## ordered Ba$_{0.5}$Sr$_{0.5}$TiO$_{3}$ (Pmma), 2 + 2 superlattice
HSE03 results
calculated E$_{gap}$: 2.98 eV
experiment: Ba0.5Sr0.5TiO3 (alloy, Pm-3m): optical gap = 3.2 eV (film, spin-coated at 8000 rpm on Si, annealed at 850 C, Tauc plot from reflectance)

## Ta$_{2}$WCo (Fm$\bar{3}$m)
LDA results
remark: doubtful: it includes the strain energy of another functional's geometry
heat of formation: -0.04 eV per atom

## VWFe$_{4}$Al$_{2}$ (P4/mmm), 1 + 1 superlattice
PET-OMat-S (machine-learned potential) results
isotropic shear modulus μ (Hill approximation): 113.3 GPa
Hill-averaged Young's modulus: 290.2 GPa
ν$_{H}$: 0.281
longitudinal wave velocity of the polycrystalline aggregate: 6.495 km s⁻¹
v$_{t}$ (polycrystal): 3.585 km s⁻¹
elastic-constant Debye temperature T$_{D}$: 518.6 K

## RuOs (P$\bar{3}$m1), 2 + 2 superlattice
PBEsol results
crystal density: 17.75 g/cm^3
mean NN distance: 2.648 Å
lattice constant a: 2.712 Å
cell length c: 8.558 Å
mean interatomic distance between osmium and its 12 nearest neighbouring atoms: 2.683 Å
mean interatomic distance between ruthenium and its 12 nearest neighbouring atoms: 2.680 Å

## GaAlNAs (P3m1)
PBEsol results
heat of formation: -0.26 eV per atom

## WVS2Te2 (P3m1)
vdW-DF-C09 results
magnetization M: 0.12 μB per atom

## Pb2HfTiN4 (Pmc21), 2 + 2 superlattice
PET-OMat-S (machine-learned potential) results
volume per atom: 17.3 Å³/atom

## GaSe, two-dimensional (2D) nanosheet, two layers, parallel, Se over Ga
vdW-DF-cx results
interlayer binding energy of the bilayer: 0.282 J m⁻²

## Rh (Fm-3m)
PBEsol results
volume per atom: 13.5 Å³/atom
experiment: volume = 13.75 Å³/atom (diffraction)

## ordered Mg$_{0.5}$Zn$_{0.5}$SiS$_{3}$ (P1), 1 + 1 superlattice
GLLB-SC results
remark: doubtful
effective mass of electrons: 0.58 m_e

## ordered ZnS$_{0.5}$Te$_{0.25}$Se$_{0.25}$ (P$\bar{4}$m2), 3 + 3 superlattice
SevenNet-l3i5 (machine-learned potential) results
heat of formation: -0.67 eV per atom

## C, two-dimensional (2D) nanosheet
SCAN results
remark: doubtful
work function φ: 4.29 eV